Simulation summary

Within DFT (LDA), Ru2MnSb [P4/mmm] is found to have a density of states within about 0.4 eV of the Fermi energy of 0.661 states/eV per atom, a spin polarization ratio near the Fermi energy of 47.57 % and a largest atomic spin magnetic moment of 3.322 μ_B. Experimentally, Ru2MnSb (Fm-3m) has an ordered moment of 4.4 μB (for Mn, neutron diffraction). AlGa3Sr [I4mm] was studied in MACE-MPA-0 (machine-learned potential), where its arithmetic mean of the Voigt and Reuss shear moduli equals 19.73 GPa, its VRH Young's modulus equals 51.23 GPa, its elastic modulus C11 equals 61.83 GPa, its elastic modulus C12 equals 26.48 GPa, its elastic modulus C13 equals 33.73 GPa and its elastic modulus C33 equals 73.02 GPa. AuCuAgI4 [I-4] was studied in GFN1-xTB (tight binding), where its density of states within about 0.4 eV of the Fermi energy equals 1.184 states/eV per atom. ScSbIn2O6 [R3] (1/1 superlattice) was studied in DFT-r2SCAN, where its m_h* (harmonic average over directions) equals 2.672 mₑ. Within SCAN, ordered Zr0.5Ti0.5Te2 [C2/m] (remark: doubtful: it includes the strain energy of another functional's geometry) is found to have an enthalpy of formation of -0.9 eV per atom. Within AM05, ordered Hg0.5Zn0.5S [Cm] (remark: doubtful: it includes the strain energy of another functional's geometry) is found to have an enthalpy of formation of -0.4 eV per atom. Within rVV10, SiGeSe2S2 [P1] (1/1 superlattice) is found to have a conduction-band effective mass of 0.77 mₑ. Within HSE06+D3, a sheet of Sb2S2Te (two layers, parallel, S over Te) is found to have a computed band-gap energy of 1.4 eV.